Simulation summary

At the HSE06 hybrid DFT level, CuAuH2S2 (P2/c) shows a calculated minimum direct band gap of 2.95 eV.
According to DFT (PBEsol), Rh3In2S2 (R-3m) has a square-wire resistivity ρ (w = 8 nm, T = 300 K) of 71.6 μΩ cm.
According to r2SCAN with independent particles and HSE06's gap, where absorption reaches 1 per μm, SnWO4 (P2/c) (remark: by direct transitions alone, 0.07 eV above the indirect gap) has an absorption onset (α = 1 μm⁻¹) of 3.17 eV.
At the r2SCAN+rVV10 level, CuMgBO3 (P2_1/m) shows a calculated Kane energy at the minimum direct band gap of 0.00 eV.
At the a calculation of effective masses (r2SCAN on HSE06's structure, without spin-orbit coupling) level, YTiSbO6 (P312) shows an average hole effective mass of 4.84 m_e, a m*_DOS,e of 1.34 m_e, an electron effective mass in the lightest direction of 0.91 m_e, an electron effective mass in the heaviest direction of 3.74 m_e, an interband spacing to the next-higher band at the electron band edge of 0.74 eV and a m*_DOS,h of 15.16 m_e.
At the HSE06 hybrid DFT level, Tl4Ta2Se11 (P-1) shows a calculated minimum direct band gap of 1.69 eV.
According to PBEsol, from the optical spectrum, BaMgTl3 (I-4m2) (wavelength: 250, thickness: 10) has a Drude plasma frequency of 3.90 eV.
At the r2SCAN+rVV10 level, RbAlAs2 (Fmmm) shows an average volume per atom of 28.7 Å3/atom.
According to r2SCAN meta-GGA, ZrTaB2 (Amm2) has an average volume per atom of 12.3 Å3/atom.
At the HSE06 hybrid DFT level, thiogallate-type CdAl2S4 shows a calculated minimum direct band gap of 4.08 eV. As measured, CdAl2S4 (I-4) has a band gap of 4.2 eV (tetragonal, approximate).
At the r2SCAN meta-GGA level, RbNa2CuO2 (Pnnm) shows a net magnetic moment μ of 0.00 μB/atom.
At the isotropic Eliashberg theory in PBEsol level, TcCoAlSi (F-43m) shows a superconducting Tc within the isotropic approximation to Eliashberg theory of 0.0 K.
According to r2SCAN+rVV10, PbCl2 (Fm-3m) has a wavenumber of the softest optical phonon of 78 cm-1 and a highest optical phonon frequency for q → 0 including the nonanalytic term of 197 cm-1.
At the DFT (PBEsol) level, LiNi4Sn5 (P-6m2) shows a ρph(300 K) along the most conductive axis of 7.27 μΩ cm, a maximum-to-minimum directional resistivity ratio of 13.50, an electron-phonon resistivity at 77 K in the Ziman approximation of 1.90 μΩ cm, a phonon-limited TCR at 300 K of 0.355 % per K, a Drude scattering time τ at 300 K of 15.6 fs and a plasma frequency (PBEsol) of 5.46 eV.
According to DFT (PBEsol), fluorite-type NbH2 has an intrinsic resistivity at 300 K of 11.4 μΩ cm.
At the r2SCAN meta-GGA level, ordered GaSb0.2P0.8 (Imm2) shows an electron effective mass of 0.30 m_e.
At the r2SCAN meta-GGA level, LaAu3In3Sn (Pmm2) shows a highest Γ-point phonon frequency without LO–TO splitting of 158 cm-1, a wavenumber of the softest optical phonon of 27 cm-1 and a frequency ω for in-phase motion of lanthanum and its periodic copies of 61 cm-1.
According to r2SCAN meta-GGA, α-TeO2 has a high-frequency relative permittivity of 5.01, a lowest optical phonon frequency at Γ of 57 cm-1 and a highest optical phonon frequency for q → 0 including the nonanalytic term of 800 cm-1. When it is measured, the electronic permittivity is 5.38 (alpha, tetragonal paratellurite, single crystal, along c, 300 K, FT-IR reflectance).
According to r2SCAN+rVV10, ZrSe3 (P2_1/m) has a highest hole effective mass in any crystal direction of 2.77 m_e, a separation ΔE between the top valence band and the next lower band at the hole band edge of 0.30 eV, a smallest splitting between the lowest and next conduction bands near the conduction band minimum of 0.18 eV, a minimum splitting between the top two valence bands near the VBM of 0.02 eV and an average in-plane electron effective mass of 0.28 m_e.
At the DFT (PBEsol) level, CaHg2Zn3 (P6/mmm) shows a net magnetic moment μ of 0.00 μB/atom.
According to Boltzmann equation in PET-MAD (on a structure that the potential relaxed and DFT didn't), RaNiO2 (Cmcm) (temperature: 300) has a phonon mean free path at 50% cumulative lattice thermal conductivity at 300 K (BTE, machine-learning potential) of 6.7 nm.
At the r2SCAN+rVV10 level, Pd3Cd2Se2 (R-3m) shows a ρ of 8.63 g cm⁻³, an E_compound − E_competing phases of 45 meV per atom, an atomization energy per atom of 3.50 eV/atom and a total DOS at the Fermi energy of 0.34 per eV per atom.
According to the Bethe-Salpeter equation for an X-ray absorption spectrum (on r2SCAN's bands), BeNF7 (Cmc2_1) has a Bethe–Salpeter Be 1s photoabsorption cross section at the lowest-energy peak of 11.4 Mb.
At the DFT (PBEsol) level, Y2PSe (I4_1/amd) shows a constant-volume pressure rise per kelvin at 300 K from DFT-PBEsol of 2.55 MPa/K and a magnitude of the PBEsol isochoric thermal pressure coefficient γV at 300 K of 2.55 MPa/K.
According to r2SCAN meta-GGA, Ag2PdCl4 (P4/mmm) has an E_f of -0.59 eV/atom.
At the r2SCAN+rVV10 level, TlC2O2 (Fmmm) shows a lowest optical phonon frequency at Γ of -75 cm-1 and a highest optical phonon frequency for q → 0 including the nonanalytic term of 1799 cm-1.
According to r2SCAN meta-GGA, Ba2HfZrO6 (P4/mmm) has a ρ of 7.22 g cm⁻³, an E_compound − E_competing phases of 0 meV per atom and an atomization energy per atom of 6.94 eV/atom.
According to DFT (PBEsol), Li3PdH4 (P-6m2) has an E_f of -0.34 eV/atom.
At the linear response in PBEsol level, TaNb2Sn (P42/mmc) shows an electron-phonon coupling constant λ of 1.37.
At the r2SCAN meta-GGA level, Na2Pt(BO3)2 (R-3) shows an E_f of -1.94 eV/atom.
According to HSE06 hybrid DFT, ferroelectric LiTaO3 (remark: without LO-TO splitting) has a highest-frequency Γ mode without LO–TO splitting of 933 cm-1.
According to r2SCAN meta-GGA, Zr2ReIn (P4/mmm) has an average volume per atom of 20.0 Å3/atom.